Simulation summary

* AgAuPb4 [I422]: PBE volume per atom 26.9 A^3/atom
* InAuLi2 [F-43m], P = 5 GPa: PET-OMAD-S (machine-learned potential) volume per atom 15.5 A^3/atom [expt.: InAuLi2 (F-43m) at ambient pressure: volume = 16.90 Å³/atom (diffraction)]
* rock salt lithium hydride: PET-OMAD-S (machine-learned potential) volume per atom 7.8 A^3/atom [expt.: volume = 8.16 Å³/atom (diffraction)]
* AlInSc3N5 [Cm]: SevenNet-l3i5+D3(BJ) (machine-learned potential) volume per atom 11.0 A^3/atom
* tantalum arsenide (TaAs) [F-43m]: PBE volume per atom 24.5 A^3/atom
* NaCl-type lithium iodide, P = 1 GPa: r2SCAN volume per atom 26.3 A^3/atom [expt.: LiI (Fm-3m) at ambient pressure: volume = 27.00 Å³/atom (diffraction)]
* thorium dioxide (ThO2) [Pnma]: PBEsol volume per atom 13.4 A^3/atom [expt.: ThO2 (Fm-3m): volume = 14.63 Å³/atom (diffraction)]
* Zr3O [R-3c]: PET-MAD-S 1.6 (machine-learned potential) volume per atom 18.0 A^3/atom [expt.: volume = 17.83 Å³/atom (diffraction)]